Simulation summary

DFT (r2SCAN) run on C15 PuAl2 (remark: not the ground state) finished: density of states within about 0.2 eV of the Fermi energy = 0.865 states/eV per atom, near-EF spin polarization = 63.93 %, largest local spin magnetic moment μ_spin = 5.226 μB
PET-OMat-S (machine-learned potential) run on alpha-AgSbS2 [C2/c, no. 15], biaxial ε∥ = +1.2%, (100) plane finished: atomic volume = 24.9 Å³ per atom [measured: unstrained AgSbS2 (C2/c): volume 23.17 Å³/atom (diffraction)]
PET-MAD-S 1.6 (machine-learned potential) run on silver cadmium gallium sulfide (AgCd2GaS4) [Pm, no. 6] (remark: without LO-TO splitting) finished: highest phonon wavenumber at q = 0 (without LO–TO splitting) = 346 cm^-1
DFT (PBEsol) run on HgSe [P63/mmc] finished: formation energy from the elements = -0.10 eV per atom [measured: HgSe (F-43m): formation enthalpy -43.3 kJ/mol]
DFT (PBEsol) run on tetragonal Ni3P, under uniaxial strain of +2.4% in the [001] direction finished: density of states within about 0.4 eV of the Fermi energy = 0.644 states/eV per atom, E_strain = 2.770 meV atom⁻¹, σ (uniaxial, tension positive) = 3.591 GPa
MACE-MPA-0 (machine-learned potential) run on Bi2TeO6 [Cmce, no. 64], under uniaxial strain of +1% in the [010] direction finished: E_strain = 0.400 meV atom⁻¹, σ (uniaxial, tension positive) = 0.934 GPa
DFT (r2SCAN) run on hafnium zirconium nitride (Hf2Zr3N4) [P-3m1, no. 164], biaxial ε∥ = +1.5%, (0001) plane finished: (0001) out-of-plane strain = -1.071 %
rev-vdW-DF2 run on Re3Se2Te4 [P3m1, no. 156] finished: formation energy from the elements = 0.15 eV per atom
DFT-LDA run on beta-O [R-3m] finished: atomic volume = 14.0 Å³ per atom
DFT-LDA run on ScHI2 [R3m, no. 160], [1-100]–[0001] shear strain: +4.5% (remark: doubtful) finished: average electron effective mass = 0.86 m_e
revTPSS run on TaFeGa5 [P4/mmm] finished: reflectivity at 589 nm = 52.41 %, index of refraction n for 589 nm light = 3.276, extinction coefficient at 589 nm = 3.042, index of refraction n for 193 nm light = 1.278, extinction coefficient at 193 nm = 3.106
MACE-MPA-0 (machine-learned potential) run on intermetallic Mo2RhPt [Cmmm, no. 65] finished: K0 = 286 GPa
DFT (PBEsol) run on Mn2SeTe [Pmmn, no. 59] (remark: not the ground state) finished: calculated band-gap energy = 0.00 eV [measured: Mn2SeTe (alloy, P63mc): band gap 2.7 eV (film, UV-visible optical transmission)]
DFT (r2SCAN) run on intermetallic Zr3Fe2Ni [I4/mmm, no. 139] (remark: doubtful) finished: atomic volume = 16.4 Å³ per atom
PET-OMAD-S (machine-learned potential) run on In8P3Sb5 [P3m1] (remark: without LO-TO splitting) finished: highest phonon wavenumber at q = 0 (without LO–TO splitting) = 303 cm^-1
PET-OMat-S (machine-learned potential) run on PtIn4 [Im-3m] finished: isotropic shear modulus μ (Hill approximation) = 12.67 GPa, VRH-averaged elastic modulus E = 35.54 GPa, c11 = 82.42 GPa, c12 = 50.01 GPa, c44 = 10.74 GPa, polycrystalline Poisson's ratio ν (Hill average) = 0.403
DFT (PBEsol) run on Ti2N2O [Cmc2_1, no. 36] finished: K0 = 104 GPa
DFT (r2SCAN) run on chromium silicide (Cr3Si) [Pm-3n, no. 223], biaxial ε∥ = +3%, (001) plane finished: crystal density = 6.548 g/cm³, average nearest-neighbor distance = 2.320 Å, distance from chromium to the closest atom in its first coordination shell = 2.200 Å, maximum distance from Cr to its first-shell neighbors = 2.802 Å, (001) out-of-plane strain = -1.627 % [measured: unstrained Cr3Si (Pm-3n): density 6.429 g/cm³ (X-ray)]
MACE-MPA-0 (machine-learned potential) run on Rh [Fm-3m] finished: isotropic aggregate VP = 6.413 km/s, polycrystalline shear wave velocity = 3.515 km/s, Debye temperature ΘD from the average sound velocity = 482.4 K [measured: longitudinal speed of sound 6190 m/s (fcc, 293 K), transverse speed of sound 3470 m/s, Debye temperature 478 K (from elastic constants)]
DFT (PBEsol) run on Ce2O3 [P-3m1], -1.5% biaxial strain in the (11-20) plane finished: atomic volume = 14.5 Å³ per atom [measured: unstrained Ce2O3 (P321): volume 15.80 Å³/atom (diffraction)]
DFT (PBEsol) run on Y2TiMoCSi2 [Cm, no. 8], Cm site ordering, fraction of unlike pairs = 33% finished: density of states within about 0.4 eV of the Fermi energy = 0.601 states/eV per atom, near-EF spin polarization = -1.10 %, largest local spin magnetic moment μ_spin = 0.436 μB, ΔE relative to the Cm ordered structure (100% unlike pairs) = 7.252 meV atom⁻¹
DFT-LDA run on TiZrS2Se2 [P-3m1, no. 164] finished: calculated band-gap energy = 0.00 eV
SOGGA run on intermetallic Li4Ag [I4/m, no. 87] finished: formation energy from the elements = -0.08 eV per atom
HSE06+D3(BJ) run on C4N5S3 [P-1, no. 2], biaxial ε∥ = -1%, (100) plane finished: calculated band-gap energy = 0.00 eV
DFT (PBEsol) run on RbFeGaF6 [P312], +2.4% shear strain between [0001] and [1-100] (remark: doubtful: the cells may differ in a second way, such as a distortion that only some of them made, so their differences needn't come from the stated change) finished: E_strain = 0.330 meV atom⁻¹
DFT (PBEsol) run on barium arsenide (Ba5As3) [P6_3/mcm, no. 193], biaxial ε∥ = +3%, (0001) plane finished: density of states within about 0.4 eV of the Fermi energy = 0.539 states/eV per atom, E_strain = 14.53 meV atom⁻¹, mean in-plane stress (negative in compression) = 1.982 GPa
hybrid DFT (HSE06) run on ε-Bi2O3, (001) biaxial strain, ε∥ = -3.6%, ε⊥ = 0 finished: calculated band-gap energy = 2.95 eV [measured: unstrained Bi2O3 (phase not stated): band gap 2.8 eV (300 K, direct)]
r2SCAN+D3(BJ) run on C4H8I4Sn [P-42_1c, no. 114], under 4.5 GPa finished: min. optical phonon freq. at Γ (imag. as negative) = -27.85 cm^-1
PBEsol+DMFT run on CdPtPd2 [P4/mmm] finished: calculated band-gap energy = 0.00 eV
DFT (PBEsol) run on Ti4Te5S [C2/m] finished: atomic volume = 22.1 Å³ per atom
DFT (r2SCAN) run on tungsten molybdenum silicide (WMo4Si3) [I4/mcm, no. 140] finished: formation energy from the elements = -0.35 eV per atom
hybrid DFT (HSE06) run on intermetallic SrPdIrAl5 [Imm2, no. 44] finished: Debye temperature ΘD from the average sound velocity = 337.4 K